{"compound": "ZnMgO₂", "space_group": "No. 8", "system": "under uniaxial strain of +0.75% in the [100] direction", "method": "rigid-ion Morse (force field)", "volume [Å³/atom]": 11.9}
{"compound": "A-type Y₂O₃", "space_group": "No. 164", "lab value": "Y2O3 (bixbyite, Ia-3): band gap 5.5 eV", "method": "GW (G0W0 from PBEsol)", "calculated band gap [eV]": 5.91}
{"compound": "CdI2-type SnSe₂", "system": "shear strain of +4.5% between the [11̄00] and [112̄0] directions", "method": "MACE-MPA-0+D3(BJ) (machine-learned potential)", "lowest optical phonon at the zone centre (negative if imaginary) [cm⁻¹]": 116.7}
{"compound": "BiSbSe3", "space_group": "R3m", "system": "R3m order with 33% unlike pairs", "method": "r2SCAN+D4", "remark": "doubtful: the gap is so narrow that the bands may be crossed or inverted", "calculated band gap [eV]": 0.14}
{"compound": "Zn₂Sc₂CP₂", "space_group": "No. 187", "method": "PBE", "lattice constant a [Å]": 3.809, "lattice constant c [Å]": 9.565, "density [g/cm³]": 4.070, "mean distance to the nearest neighbour [Å]": 2.262, "shortest distance from Sc to its first shell of neighbours [Å]": 2.199, "longest distance from Sc to its first shell of neighbours [Å]": 2.802}
{"compound": "Th2Sn3Bi3", "space_group": "R-3m", "system": "+1.5% uniaxial strain along [0001]", "method": "r2SCAN", "mean transverse strain [%]": -0.484}
{"compound": "MoZrN₂", "space_group": "No. 12", "system": "(001) biaxial strain, ε = +1.6%", "method": "r2SCAN", "remark": "doubtful: the average over energy may be far from the value at the Fermi level itself, and can even change the other way", "density of states within about 0.4 eV of the Fermi level [states/eV per atom]": 0.355}
{"compound": "InB₃Sb₄", "space_group": "No. 160", "method": "PET-OMat-S (machine-learned potential)", "formation energy [eV/atom]": 0.39}
{"compound": "In2Ga3AlN6", "space_group": "Cm", "method": "SevenNet-l3i5 (machine-learned potential)", "shear modulus (Hill average) [GPa]": 75.81, "Young's modulus (Hill average) [GPa]": 195.4}
{"compound": "Ti₂ZrBa₃O₉", "space_group": "No. 123", "system": "shear strain of +4.5% between the [110] and [001] directions", "method": "PBEsol", "remark": "doubtful", "hole mass (harmonic mean over directions) [m_e]": 1.245}
{"compound": "SnSrPCl", "space_group": "No. 160", "method": "PBEsol", "calculated smallest direct gap [eV]": 1.264}
{"compound": "Al₁₀MoW", "space_group": "No. 149", "system": "(0001) biaxial strain, ε = -1%", "method": "PBE", "strain normal to the (0001) plane [%]": 0.420}
{"compound": "SnPtCoAu", "space_group": "No. 216", "method": "PBE", "density [g/cm³]": 14.15, "mean distance to the nearest neighbour [Å]": 2.790, "lattice constant a [Å]": 6.443, "mean distance from the Co site to its 8 nearest neighbours [Å]": 2.790}
{"compound": "MgCu2", "space_group": "Fd-3m", "system": "-2.25% biaxial strain in the (111) plane, other dimensions held", "method": "PBEsol", "remark": "doubtful", "energy relative to the unstrained cell [meV/atom]": 12.27}
{"compound": "GaBAsSb", "space_group": "No. 160", "method": "revTPSS", "remark": "doubtful: it includes the strain energy of another functional's geometry", "formation energy [eV/atom]": 0.22}
{"compound": "Mg₃SbBi", "space_group": "No. 156", "system": "(0001) biaxial strain, ε = +0.8%", "method": "MACE-MPA-0 (machine-learned potential)", "remark": "without LO-TO splitting", "highest zone-center phonon [cm-1]": 215}
{"compound": "AlNi₄CuSe₈", "space_group": "No. 216", "method": "MS2", "density of states within about 0.4 eV of the Fermi level [states/eV per atom]": 0.630}
{"compound": "HgCdSnSe₃", "space_group": "No. 156", "method": "PET-OMat-S (machine-learned potential)", "elastic constant C11 [GPa]": 34.12, "elastic constant C12 [GPa]": 43.52, "elastic constant C13 [GPa]": 26.25, "elastic constant C33 [GPa]": 53.53, "elastic constant C44 [GPa]": -27.39}
{"compound": "GaIn₃Sb₂As₂", "space_group": "No. 156", "method": "MACE-MPA-0 (machine-learned potential)", "formation energy [eV/atom]": -0.16}
{"compound": "InGa2P2As", "space_group": "I-4m2", "method": "PET-OMAD-S (machine-learned potential)", "lowest optical phonon at the zone centre (negative if imaginary) [cm⁻¹]": 65.44}
{"compound": "TiSnPb₂O₆", "space_group": "No. 25", "method": "SevenNet-l3i5 (machine-learned potential)", "formation energy [eV/atom]": -1.84}
{"compound": "Sn₂CO₂", "space_group": "No. 119", "method": "r2SCAN+rVV10", "calculated band gap [eV]": 0.57}
{"compound": "Nb₂ZnSe₆", "space_group": "No. 136", "method": "SevenNet-0 (machine-learned potential)", "volume [Å³/atom]": 24.4}
{"compound": "In4GaAs2Sb3", "space_group": "Cm", "system": "+0.75% biaxial strain in the (100) plane", "method": "PBEsol", "volume [Å³/atom]": 31.0}
{"compound": "Ga₂PAs", "space_group": "No. 31", "method": "r2SCAN", "formation energy [eV/atom]": -0.49}
{"compound": "B11 AgZr", "system": "(100) biaxial strain, ε = -1%", "method": "PBEsol", "lowest optical phonon at the zone centre (negative if imaginary) [cm⁻¹]": 128.9}
{"compound": "FeNi", "space_group": "No. 12", "system": "(100) biaxial strain, ε = -1.5%", "lab value": "unstrained FeNi (P4/mmm): volume 11.49 Å³/atom (diffraction)", "method": "PBE", "volume [Å³/atom]": 11.1}
{"compound": "CuAgCo", "space_group": "No. 156", "system": "(0001) biaxial strain, ε = -4.5%", "method": "PBEsol", "remark": "doubtful", "mean in-plane stress, positive in tension [GPa]": -21.20}
{"compound": "Ag₇Rh₃Eu₂", "space_group": "No. 10", "method": "PBE+U", "formation energy [eV/atom]": -0.10}
{"compound": "L12 Au₃Pd", "space_group": "No. 221", "method": "PBE", "remark": "doubtful", "mean Fermi velocity [10⁵ m/s]": 8.430}
{"compound": "GeSc2Se2Te2", "space_group": "I-4m2", "method": "PBEsol", "volume [Å³/atom]": 25.2}
{"compound": "IrLaSi₃", "space_group": "No. 107", "method": "r2SCAN+SOC", "density of states within about 0.2 eV of the Fermi level [states/eV per atom]": 0.290}